Calculated properties

| Compound | Space group | System | Method | Computed E_gap [eV] | expt. |
|---|---|---|---|---|---|
| CsCl-type TlBr | Pm-3m | - | HSE06@PBE | 2.27 | band gap 2.68 eV |
| alpha-sodium disulfide | - | +1% [11-20] uniaxial strain | PBE | 0.81 | - |